DFT results

| Formula | Symmetry | Method | Volume [Å³/atom] | measured |
|---|---|---|---|---|
| monoclinic CaMg2AsN | C2/m, no. 12 | LDA | 20.4 | - |
| AlIn4GaN6 | Cm | PET-MAD-S 1.6 (machine-learned potential) | 13.8 | - |
| monoclinic HfTiO4 (hafnium titanate) | Pc, no. 7 | LDA | 10.5 | - |
| cubic NaIn | Pm-3m, no. 221 | LAK | 27.4 | NaIn (Fd-3m): volume 24.63 Å³/atom (diffraction) |
| rhombohedral NaI (sodium iodide) | R-3m, no. 166 | PBEsol | 32.7 | NaI (Fm-3m): volume 33.90 Å³/atom (diffraction) |
| tetragonal Ag2CuAl | I-4m2, no. 119 | PBEsol | 14.9 | - |
| trigonal Ga2NP | P3m1, no. 156 | PET-OMat-S (machine-learned potential) | 16.1 | - |
| orthorhombic SiGe | Imm2, no. 44 | PET-OMat-S (machine-learned potential) | 21.9 | - |
| monoclinic Y3Ga2InN6 | Cm, no. 8 | PBE | 13.2 | - |
| orthorhombic Cd5ZnP2As2 | Cmmm, no. 65 | PET-OMat-S (machine-learned potential) | 25.1 | - |
| cubic Rb2KCrF6 | - | PBEsol | 17.0 | volume 17.14 Å³/atom (diffraction) |
| tetragonal NaAgLi2Se2 | P-4m2, no. 115 | revTPSS | 20.7 | - |
| orthorhombic InGaAlSb3 | Imm2, no. 44 | PBEsol | 30.8 | - |
| InGaAlAs3 | P3m1 | MACE-MPA-0+D3(BJ) (machine-learned potential) | 24.6 | - |
| orthorhombic Pb4SnSeTe4 | Imm2, no. 44 | PBE | 33.9 | - |
| monoclinic Ga4Se3S | Cm, no. 8 | rev-vdW-DF2 | 24.1 | - |